First-principles data

wolframite-type WMgO4, under biaxial strain of -0.8% in the (001) plane | r2SCAN+rVV10 | cell volume per atom 11 Å3/atom [lab value: unstrained WMgO4 (P2/c): volume = 11.00 Å³/atom (diffraction)]